First-principles data

When the neutral silver vacancy (VAg) in tetragonal AgGaS2 (relative to the pure elements, supercell of 32 atoms) is calculated with MACE-MPA-0 (machine-learned potential), the formation energy is 0.67 eV.
We ran SevenNet-0 (machine-learned potential) on phosphorus substituting for oxygen (PO) in baddeleyite-type TaNO (1 of 8 replaced) and found that its substitution energy is 6.68 eV.
When intermetallic Ag3Cd3Sn2 (Pmm2) is calculated with RPBE, the density of states within about 0.4 eV of the Fermi level is 0.322 states/eV per atom.
We ran PBE+D3(BJ) on a sheet of tetragonal FeTe (P4/nmm) (4-layer) and found that its cleavage energy is 0.63 J/m2.
We ran DFT (PBEsol) on a neutral O vacancy (next to 1 W) in WMoO6 (P4cc) (32-atom cell) (remark: doubtful) and found that its largest shift of a host atom is 0.598 Å.
We ran DFT (PBEsol) on BaSrTiSnO6 (100) (I-4) (t_film = 5.7 Å) and found that its surface energy is 0.93 J/m2.
When the (100) surface plane of WTiO4 (tungsten titanium oxide) (I-4m2) (t_film = 7.8 Å) is calculated with DFT (PBEsol) (remark: doubtful), the density of states within about 0.2 eV of the Fermi level is 0.131 states/eV per atom.
When the (11-20) surface plane of SrAlGe (strontium aluminum germanide) (P-6m2) (t_film = 10.7 Å) is calculated with SevenNet-l3i5 (machine-learned potential), the surface energy is 0.63 J/m2.
When CrAs (chromium arsenide) (Pnma) is calculated with DFT (PBE), the volume is 15.9 Å³/atom. In experiments on it, the volume is 15.57 Å³/atom (diffraction).
We ran r2SCAN meta-GGA on Al5InP2As3Sb (Cm) and found that its computed band gap is 1.14 eV.
We ran DFT (PBEsol) on B2 IrAl (110) (Pm-3m) (t_film = 19.0 Å) and found that its work function is 5.08 eV.
When chlorine substituting for fluorine (ClF) (next to 3 Ca, 6 F and 1 Pb) in Ca3PbF8 (calcium lead fluoride) (Cmmm) (1 of 16 replaced) is calculated with DFT (PBEsol) (remark: doubtful: it includes the strain energy of another functional's geometry), the substitution energy is 3.09 eV.
When SiGe2N4 (010) (P21/m) (t_film = 7.6 Å) is calculated with DFT (PBEsol), the surface energy is 2.36 J/m2.
We ran DFT (PBEsol) on the (100) surface of LaCu2Si2 (I4/mmm) (8.2 Å film) and found that its mean distance to the nearest neighbour is 2.500 Å, its distance between the film's outermost nuclei is 6.322 Å and its shortest distance between two atoms is 2.329 Å.
When theta-Al2O3 is calculated with WC, the formation energy is -3.17 eV/atom. When Al2O3 (phase not stated) is measured, the formation enthalpy is -1676 kJ/mol (298.15 K).
When AlIn7Te2Se3S3 (P3m1) is calculated with PBE+D3(BJ)+SOC, the volume is 28.7 Å³/atom.